DFT results

We ran DFT-PBE on SnSiC2 (space group No. 156) and found that its a-axis lattice constant is 3.349 Å and its c lattice constant is 16.51 Å.
We ran DFT-PBE on Ga3AlN3As (space group No. 156) and found that its a-axis lattice constant is 3.348 Å and its c lattice constant is 11.50 Å.
When Al at the Ge position in Ge3Si3N8 (space group No. 146) (substitution level 1/6) is calculated with DFT-PBE, the a-axis lattice constant is 9.445 Å, the c lattice constant is 5.794 Å, the mean dopant–neighbour distance over the 4 closest atoms is 1.857 Å and the relative change in volume per atom is 0.143 %.
We ran DFT-r2SCAN on Sn substituting for Sb (site 1 of 3) in a sheet of BiSb3Se6 (1 in 6) and found that its a-axis lattice constant is 4.062 Å, its unit-cell parameter b is 7.080 Å, its vertical height h between the lowest and highest atoms is 6.960 Å, its mean dopant–neighbour distance over the 6 closest atoms is 2.885 Å and its per-atom area change ΔA/A0 is -0.081 %.
When N at the C position in Nb2CAs MAX phase (space group No. 194) (doped with 25% nitrogen) is calculated with DFT-r2SCAN, the a-axis lattice constant is 3.345 Å, the c lattice constant is 11.83 Å, the mean dopant–neighbour distance over the 6 closest atoms is 2.201 Å and the relative change in volume per atom is -0.243 %.
We ran DFT-PBE on r-TiAl2 and found that its a-axis lattice constant is 3.967 Å and its c lattice constant is 24.30 Å. Experimentally, TiAl2 (I41/amd) has a = 3.971, c = 24.313 Å (powder, X-ray diffraction).
We ran DFT-r2SCAN on hcp indium (space group No. 194) and found that its a-axis lattice constant is 3.409 Å and its c lattice constant is 5.286 Å.
When FeSbO4 (iron antimonate) (space group No. 65) is calculated with DFT-PBEsol, the a-axis lattice constant is 6.454 Å, the unit-cell parameter b is 6.683 Å and the c lattice constant is 3.092 Å.
When PbSiGe2 (space group No. 31) is calculated with DFT-PBE, the a-axis lattice constant is 4.193 Å, the unit-cell parameter b is 8.522 Å, the c lattice constant is 6.047 Å, the calculated density is 5.848 g/cm³, the mean distance to the closest neighbouring atom is 2.505 Å and the shortest interatomic contact is 2.421 Å.
When SnGeSb4Te8 (space group No. 8) is calculated with rev-vdW-DF2, the a-axis lattice constant is 27.79 Å, the unit-cell parameter b is 4.321 Å, the c lattice constant is 7.495 Å, the calculated density is 6.298 g/cm³, the mean distance to the closest neighbouring atom is 3.000 Å and the lattice angle β of the conventional cell is 95.25 deg.
When In at the Si position (site 7 of 8) in 24R-silicon carbide (space group No. 160) (doped with 12.5% indium) is calculated with DFT-PBE, the a-axis lattice constant is 3.128 Å, the c lattice constant is 63.14 Å, the mean dopant–neighbour distance over the 4 closest atoms is 2.189 Å and the relative change in volume per atom is 6.163 %.
We ran DFT-PBEsol on InGa4As5 (space group No. 160) and found that its a-axis lattice constant is 4.063 Å and its c lattice constant is 49.85 Å.